Calculated properties

| formula | symmetry | case | functional | remark | result | experimental value |
|---|---|---|---|---|---|---|
| Fe5CoNi4 | P4/mmm | Zn_Fe (site 2 of 3), 20% Zn doping | PBEsol+DMFT | - | largest lasting moment of a d shell in the paramagnet 2.138 μB; largest instantaneous moment of a d shell 2.532 μB | - |
| ordered GaP0.4Sb0.6 | Imm2 | - | r²SCAN | - | electron effective mass 0.07 m_e | - |
| CaBe2Ge2-type ThCo2P2(1 0 0) surface | - | 8.0 Å slab | GGA-PBEsol | - | mean distance to the nearest neighbour 2.324 Å; distance between the film's outermost nuclei 6.379 Å; shortest distance between two atoms 2.173 Å | - |
| SrHfO3 | R-3c | Sb_Hf, 1/6 substitution | r²SCAN | - | lattice constant a 5.819 Å; lattice constant c 14.12 Å; mean distance from the doped site to its 6 nearest neighbours 2.120 Å; change in volume per atom 0.776 % | - |
| CaSnO3 | R-3 | - | GGA-PBEsol | - | computed widest gap near the Fermi level 3.038 eV; computed gap between filled and empty levels 3.038 eV | band gap 4.4 eV (powder, optical absorption) |
| ordered TiCl1.5Br1.5 | P-62m | v_Ti⁰, vs. pure elements, 24 atoms/cell | PET-OMat-S+D3(BJ) (machine-learned potential) | - | formation energy 2.69 eV | - |
| Au2Cu13 | P-1 | Hg_Au, 1/4 substitution | r²SCAN+SOC | - | density of states within about 0.4 eV of the Fermi level 0.286 states/eV per atom | - |
| Fe2Ni5 | R-3m | - | EAM (force field) | - | bulk modulus 159 GPa | - |
| HfZr2TiS8 | Cm | v_S⁰ (site 6 of 8), vs. pure elements, 24 atoms/cell | DFT-LDA | doubtful: it includes the strain energy of another functional's geometry | formation energy 4.29 eV | - |
| GeSi3C3Sn | Pm | Bi_Sn, 1/4 substitution | r²SCAN | - | lattice constant a 5.778 Å; lattice constant b 3.293 Å; lattice constant c 5.958 Å; mean distance from the doped site to its 4 nearest neighbours 2.461 Å; change in volume per atom 1.552 % | - |
| AlB2-type MnB2 | - | Al_Mn, 1/8 substitution | r²SCAN | not the ground state | lattice constant a 2.983 Å; lattice constant c 3.134 Å; mean distance from the doped site to its 12 nearest neighbours 2.320 Å | - |
| Pd8AgZn2(1 0 0) surface | C2/m | 6.5 Å slab | r²SCAN | - | surface energy 1.69 J/m2 | - |
| Sr2Ni2As2N(0 1 0) surface | C2/m | 4.0 Å slab | PBEsol+DMFT | - | largest lasting moment of a d shell in the paramagnet 0.136 μB; largest instantaneous moment of a d shell 1.072 μB; mass enhancement of the quasiparticles 1.276 | - |
| ScAgGa(10-10) surface | P-62m | 12.8 Å slab | GGA-PBEsol | - | work function 3.95 eV | - |
| chalcopyrite CuBS2 | - | Mo_Cu, 1/10 substitution | GAM | doubtful: it includes the strain energy of another functional's geometry | substitution energy 3.97 eV | - |
| Ag6Al | R-3 | (0001) surface, 4.7 Å film | DFT-LDA | doubtful | density of states within about 0.2 eV of the Fermi level 0.299 states/eV per atom | - |